Calculated properties

Q: What does HSE give for AuPt$_3$Zr$_2$Hf$_2$ (Amm2)?
A: The average DOS within approximately ±0.4 eV of the Fermi level is 0.684 states/eV per atom.

Q: What does r²SCAN give for TaTiIr10 (Pmmm) (+2% biaxial strain in the (001) plane, other dimensions held)?
A: The average DOS within approximately ±0.4 eV of the Fermi level is 0.758 states/eV per atom, the strain energy per atom is 26.61 meV per atom and the average in-plane stress (σ$_{xx}$ + σ$_{yy}$)/2 (tensile > 0) is 14.04 GPa.

Task: estimate the r²SCAN result for InNiZrLi (P4/nmm).
Answer: average DOS within approximately ±0.4 eV of the Fermi level 0.482 states/eV per atom and energy per atom referenced to the F$\bar{4}$3m atomic arrangement 217.7 meV per atom

Q: What does HSE give for RuMnSc$_{10}$ (P$\bar{1}$) (remark: doubtful: the average over energy may be far from the value at the Fermi level itself, and can even change the other way)?
A: The average DOS within approximately ±0.4 eV of the Fermi level is 0.794 states/eV per atom.

Task: estimate the DFT-LDA result for Y3Co3Sn (Cmcm).
Answer: average DOS within approximately ±0.4 eV of the Fermi level 1.022 states/eV per atom, electron spin polarization in an energy window around E$_F$ -17.23 % and max. atomic spin moment m$_s$ 0.828 μB

Task: estimate the rMS-RPBEl result for Mo$_2$W$_2$RuTa (I4/mmm).
Answer: average DOS within approximately ±0.4 eV of the Fermi level 0.944 states/eV per atom

Q: What does r²SCAN give for CrPd2Cu (Fmmm)?
A: The average DOS within approximately ±0.4 eV of the Fermi level is 0.658 states/eV per atom and the max. atomic spin moment m$_s$ is 3.505 μB.

Task: estimate the v2-sregTM result for CrRaS$_2$ (P4/nmm) (spins ferromagnetic).
Answer: average DOS within approximately ±0.4 eV of the Fermi level 0.210 states/eV per atom, electron spin polarization in an energy window around E$_F$ 91.86 % and max. atomic spin moment m$_s$ 3.585 μB

Q: What does LAK give for trinickel tetrasulfide (Ni$_3$S$_4$) (Fd$\bar{3}$m) (at 8 GPa)?
A: The average DOS within approximately ±0.4 eV of the Fermi level is 0.545 states/eV per atom.

Q: What does r²SCAN give for CrNb$_2$Ti$_2$N$_5$ (R$\bar{3}$m) (R-3m order with 29% unlike pairs)?
A: The average DOS within approximately ±0.4 eV of the Fermi level is 0.353 states/eV per atom, the electron spin polarization in an energy window around E$_F$ is -12.31 % and the max. atomic spin moment m$_s$ is 2.461 μB.

Q: What does r²SCAN give for NiCu$_3$Ru$_2$W$_2$ (Fmmm)?
A: The average DOS within approximately ±0.4 eV of the Fermi level is 0.706 states/eV per atom.

Q: What does r²SCAN give for Au$_4$Cr (I4/m) (spins parallel)?
A: The average DOS within approximately ±0.4 eV of the Fermi level is 0.442 states/eV per atom, the electron spin polarization in an energy window around E$_F$ is 36.74 % and the max. atomic spin moment m$_s$ is 3.801 μB.
Experimentally, Au4Cr (Au4X structure, I4/m) has an ordered moment of 3.2 μB (for Cr, literature magnetic measurement).

Q: What does optB88-vdW give for Pt$_9$Pd$_3$Sc$_2$Mg$_2$ (Cm) (Cm order with 33% unlike pairs)?
A: The average DOS within approximately ±0.4 eV of the Fermi level is 0.771 states/eV per atom.

Task: estimate the SG4 result for Hg$_3$SnCd$_2$Te$_6$ (Cm).
Answer: average DOS within approximately ±0.4 eV of the Fermi level 0.384 states/eV per atom

Q: What does HSE give for SrLi6Zn4 (P-6m2)?
A: The average DOS within approximately ±0.4 eV of the Fermi level is 0.411 states/eV per atom.

Task: estimate the GGA-PBEsol result for Cu$_4$Co$_8$Nb$_3$Hf (Pm$\bar{3}$m).
Answer: average DOS within approximately ±0.4 eV of the Fermi level 0.792 states/eV per atom

Task: estimate the PBEsol+SOC result for Ni$_9$PtPd$_2$ (P4/mmm).
Answer: average DOS within approximately ±0.4 eV of the Fermi level 1.510 states/eV per atom, max. atomic spin moment m$_s$ 0.705 μB and maximum absolute local orbital moment 0.107 μB

Q: What does GGA-PBEsol give for Al$_4$Cu$_2$Fe (R3m) (R3m order with 50% unlike pairs) (remark: doubtful: the average over energy may be far from the value at the Fermi level itself, and can even change the other way)?
A: The average DOS within approximately ±0.4 eV of the Fermi level is 0.407 states/eV per atom.

Q: What does r²SCAN give for Pb$_2$IrU (Immm) (remark: doubtful: it relaxed to a cell whose proportions differ from the given one's by over 8%)?
A: The average DOS within approximately ±0.4 eV of the Fermi level is 0.802 states/eV per atom, the electron spin polarization in an energy window around E$_F$ is 28.29 % and the max. atomic spin moment m$_s$ is 2.953 μB.

Q: What does GGA-PBEsol give for tungsten disilicide (WSi$_2$) (Pnma) (-0.8% biaxial strain in the (001) plane)?
A: The average DOS within approximately ±0.4 eV of the Fermi level is 0.106 states/eV per atom, the strain energy per atom is 2.593 meV per atom and the average in-plane stress (σ$_{xx}$ + σ$_{yy}$)/2 (tensile > 0) is -3.746 GPa.

Task: estimate the DFT-LDA result for Pb$_5$Ir$_2$ (C2/c).
Answer: average DOS within approximately ±0.4 eV of the Fermi level 0.539 states/eV per atom

Task: estimate the TPSS result for Sn$_3$Ge$_7$C$_2$ (Cm).
Answer: average DOS within approximately ±0.4 eV of the Fermi level 0.308 states/eV per atom

Q: What does GGA-PBEsol give for Ga$_5$In$_2$N$_5$Sb$_2$ (R3m)?
A: The average DOS within approximately ±0.4 eV of the Fermi level is 0.179 states/eV per atom.

Q: What does r²SCAN give for CoFeSi (Pnma) (at 10 GPa)?
A: The average DOS within approximately ±0.4 eV of the Fermi level is 0.648 states/eV per atom, the electron spin polarization in an energy window around E$_F$ is -43.10 % and the max. atomic spin moment m$_s$ is 2.454 μB.